Calculated properties

Compound & Symmetry & System & Functional & Remark & Result & experiment \\
\hline
CdZnTe$_2$ & P3m1 & -1% uniaxial strain along [11-20] & MACE-MPA-0 (machine-learned potential) & - & energy relative to the unstrained structure 0.439 meV atom⁻¹; uniaxial stress σ (positive in tension) -0.425 GPa & - \\
monoclinic HfO$_2$ & - & -3% uniaxial strain along [100] & GGA-PBE & - & cell volume per atom 11.6 Å3/atom & unstrained HfO2 (P21/c): volume = 11.53 Å³/atom (diffraction) \\
GeSi$_5$N$_8$ & I-4 & - & HSE06@PBE & - & calculated band gap 5.17 eV & - \\
BaPbZr$_2$O$_6$ & P4mm & - & r²SCAN & - & enthalpy of formation -3.18 eV per atom & - \\
cubic perovskite KPbBr$_3$ & Pm-3m & - & GGA-PBEsol & - & calculated band gap 1.36 eV & - \\
Cd$_5$ZnS$_3$Se$_3$ & P3m1 & - & PBE+D4 & - & enthalpy of formation -0.64 eV per atom & - \\
K2NbBiO6 & Fm-3m & - & GGA-PBEsol & doubtful: it includes the strain energy of another functional's geometry & enthalpy of formation -1.91 eV per atom & - \\
4H-SiC & P6$_3$mc & -1% biaxial strain in the (0001) plane & PET-OMat-S (machine-learned potential) & - & energy relative to the unstrained structure 3.900 meV atom⁻¹; mean biaxial stress (tension positive) -6.075 GPa & - \\
Mn$_2$PtCdSb$_2$ & Pm & - & GGA-PBEsol & - & D(E) averaged from about 0.4 eV below to about 0.4 eV above E$_F$ 0.384 states/eV per atom; largest atomic spin magnetic moment 3.998 μ_B & - \\
V$_2$SSe$_2$ & P-3m1 & at 3 GPa & DFT-LDA & - & net spin moment 0.00 Bohr magnetons per atom & - \\
Fe$_2$PtNi & P2/m & +1.5% biaxial strain in the (001) plane & RPBE & - & net spin moment 1.67 Bohr magnetons per atom & - \\
ScGe$_2$SbTe$_5$ & P3m1 & -3% biaxial strain in the (0001) plane & HSE & - & calculated minimum vertical band gap 0.626 eV & - \\
TiTaO$_4$ & P-4m2 & - & LAK & - & net spin moment 0.17 Bohr magnetons per atom & - \\
RhCu & P-6m2 & - & PET-OMat-S (machine-learned potential) & - & Voigt–Reuss–Hill shear modulus 69.26 GPa; Young's modulus E in the Hill approximation 184.7 GPa; single-crystal elastic constant C11 311.1 GPa; single-crystal elastic constant C12 146.9 GPa; single-crystal elastic constant C13 114.7 GPa; single-crystal elastic constant C33 291.9 GPa & - \\
LaTaO$_4$ & P-4m2 & - & GGA-PBEsol & without LO-TO splitting & maximum zone-center phonon frequency (no LO-TO splitting) 649 1/cm & LaTaO4 (P21/c): highest zone-centre phonon = 832 cm⁻¹ (polycrystal, 97.5% dense, infrared reflectivity fit) \\
Li18Sn5Si3 & P3m1 & - & GGA-PBEsol & - & calculated band gap 0.00 eV & - \\
TiGe$_3$Si$_2$N$_8$ & Pm & - & r²SCAN & - & enthalpy of formation -0.73 eV per atom & - \\
Sc$_2$InGaO$_6$ & R-3 & R-3 order with 0% unlike pairs & MACE-MPA-0 (machine-learned potential) & - & enthalpy of formation -2.73 eV per atom & - \\
BaPbTi$_2$O$_6$ & P4/mmm & at 5 GPa & PET-OMAD-S (machine-learned potential) & - & lowest Γ-point phonon frequency excluding acoustic modes (imaginary reported as negative) -112.5 1/cm & - \\
Ga$_2$Al$_2$AsSb$_3$ & R3m & -1.5% biaxial strain in the (0001) plane, other dimensions held & GGA-PBEsol & - & avg. NN distance r$_{NN}$ 2.558 angstrom; shortest center-to-vertex distance in the As coordination polyhedron 2.450 angstrom; maximum first-shell bond length around arsenic 2.532 angstrom & - \\
BaSrTi2O6 & Fm-3m & +3% biaxial strain in the (001) plane & WC & - & energy relative to the unstrained structure 23.26 meV atom⁻¹; mean biaxial stress (tension positive) 9.540 GPa & - \\
Mg2Zn3O5 & R3m & - & SevenNet-0 (machine-learned potential) & - & lowest Γ-point phonon frequency excluding acoustic modes (imaginary reported as negative) 60.32 1/cm & - \\
MgSiCSe & R3m & - & GGA-PBEsol & - & volumetric mass density 3.235 g/cm3; avg. NN distance r$_{NN}$ 2.015 angstrom; unit-cell parameter a 3.657 angstrom; unit-cell parameter c 19.07 angstrom & - \\
HfSi2N4 & Cc & -2.4% uniaxial strain along [100] & PBE0@PBE & - & calculated band gap 3.84 eV & - \\
K$_2$NiAs$_2$ & Cmcm & - & GGA-PBE & - & unit-cell parameter a 6.668 angstrom; cell length b 14.13 angstrom; unit-cell parameter c 5.808 angstrom; volumetric mass density 3.481 g/cm3; avg. NN distance r$_{NN}$ 2.757 angstrom & a = 6.606, b = 13.867, c = 5.745 Å (diffraction, on the paper's own axes) \\
PtCuAl & P3m1 & - & WC & - & D(E) averaged from about 0.2 eV below to about 0.2 eV above E$_F$ 0.453 states/eV per atom; mean Fermi velocity ⟨v$_F$⟩ 6.851 10⁵ m/s & - \\
Ge$_7$C & P3m1 & - & DFT-LDA & doubtful & D(E) averaged from about 0.2 eV below to about 0.2 eV above E$_F$ 0.086 states/eV per atom & - \\
rutile GeO$_2$ & P4$_2$/mnm & +0.8% biaxial strain in the (001) plane & DFT-LDA & - & cell volume per atom 9.2 Å3/atom & unstrained GeO2 (P42/mnm): volume = 9.22 Å³/atom (diffraction) \\
HfZr3O8 & P-4m2 & +0.8% uniaxial strain along [110] & r²SCAN & doubtful & direction-averaged hole mass m$_h$ (harmonic mean) 1.527 m₀ & - \\
AsP & - & two-dimensional crystal & rSCAN & - & E$_{vac}$ − E$_{CBM}$ 3.99 eV & - \\
MnO2 & Fd-3m & no spin & LDA+U & doubtful: it includes the strain energy of another functional's geometry & energy relative to the FM-initialized state 3020 meV per Mn atom & - \\
HgZnTe$_2$ & P-4m2 & - & r²SCAN & - & cell volume per atom 31.8 Å3/atom & - \\